Calculated properties

crystal, symmetry, case, observed, theory, remark, result
rhombohedral CsGeBr3, -, -, "a = 7.905, c = 9.976 Å (powder X-ray diffraction)", DFT (PBEsol), -, lattice parameter along the a axis 7.738 Å; length of lattice vector c 9.552 Å
GeSb2Te4, R-3m, "Cd on the Sb site (CdSb), 1 of 8 replaced", -, DFT (PBEsol), -, lattice parameter along the a axis 4.195 Å; length of lattice vector c 39.49 Å; average distance from the dopant site to its 6 nearest neighbors 2.993 Å; volumetric strain based on volume per atom -0.644 %
Cd5Se4Te, I-4m2, -, -, PET-OMAD-S+D3(BJ) (machine-learned potential), -, second-order elastic constant C44 18.77 GPa; VRH Poisson's ratio 0.390; polycrystalline longitudinal elastic wave velocity vl 3.453 km s⁻¹; transverse sound velocity vt of the polycrystalline aggregate 1.467 km s⁻¹; elastic Debye temperature θD 162.0 K
ordered Hf0.5Ti0.5N, P-3m1, -, -, r2SCAN meta-GGA, -, lattice parameter along the a axis 3.080 Å; length of lattice vector c 5.349 Å
FeNiGeSi(100), P21, 4.5-Å-thick slab, -, DFT (PBE), doubtful, E_vac − E_CBM 4.67 eV
WZ AlAs(11-20), -, 8.1-Å-thick slab, AlAs (F-43m): ionisation energy = 6 eV, PBE0@PBE, -, valence band maximum below the vacuum level 6.27 eV
Ti2Si3C5, P3m1, -, -, r2SCAN meta-GGA, -, lattice parameter along the a axis 3.170 Å; length of lattice vector c 13.13 Å
Ga3P2Sb(11-20), P3m1, 8.0-Å-thick slab, -, vdW-DF-C09, doubtful: it includes the strain energy of another functional's geometry, surface energy 0.73 J/m²
BN, P-6m2, "two-dimensional (2D) nanosheet, 1-layer", -, revPBE, doubtful: it includes the strain energy of another functional's geometry, energy of cleavage -0.21 J/m²
Ga3Al3N5As, Cm, "Zn on the Ga site (ZnGa) (site 3 of 3), x_Zn = 11.1%", -, DFT (PBEsol), doubtful, electronic DOS in a window of about ±0.4 eV centered on the Fermi energy 0.025 states/eV per atom
HfZr2CN2, Imm2, -, -, DFT (PBE), -, E_f -1.53 eV per atom
Al4PBi2Sb, I-42m, -, -, DFT (PBEsol), -, me* 0.26 m_0
Cd8SSeTe6, Pmm2, -, -, PBE+D4, -, calculated largest Eg near the Fermi energy 0.463 eV; calculated E_gap (HOMO-LUMO) 0.463 eV
MoSeTe, Cm, "two-dimensional (2D) nanosheet, 3L", -, DFT-LDA, -, calculated band gap 0.34 eV
rock-salt CdSe(110), -, 4.0-Å-thick slab, "CdSe (wurtzite, P63mc): ionisation energy = 6.62 eV ((110) face, photothreshold)", RPBE, -, valence band maximum below the vacuum level 4.99 eV
α-SnO, P4/nmm, "sheet, 1 layer", "SnO (P4/nmm): electron affinity = 3.8 eV (printed film about 4 nm thick, UPS)", optB88-vdW, -, E_vac − E_CBM 2.29 eV